Simulation summary

Within GGA-PBE, Ba1 Ge1 O3 (space group Amm2, No. 38) is found to have an electron effective mass of 0.24 mₑ.
FeB-type HfSi (space group Pnma, No. 62) was studied in r²SCAN, where its lattice constant a equals 6.862 angstrom, its b-axis length equals 3.770 angstrom, its unit-cell parameter c equals 5.221 angstrom, its theoretical density equals 10.16 g/cm3, its average distance from each atom to its closest neighbor equals 2.575 angstrom and its d_min(Hf–first shell) equals 2.700 angstrom. Measurements on it find a = 6.889, b = 3.772, c = 5.223 Å (diffraction, on the paper's own axes) and a density of 10.27 g/cm³ (FeB type).
Within GGA-PBE, Co1 Si1 (space group P63/mmc, No. 194) (started as NiAs type) (remark: doubtful: it includes the strain energy of another functional's geometry) is found to have a formation energy per atom of -0.36 eV/atom. Measurements on Co1 Si1 (P213) find a formation enthalpy of -100 kJ/mol (298 K).
Within GGA-PBEsol, Al1 Co2 Fe1 (space group Cmmm, No. 65) is found to have an average volume per atom of 11.2 Å3/atom.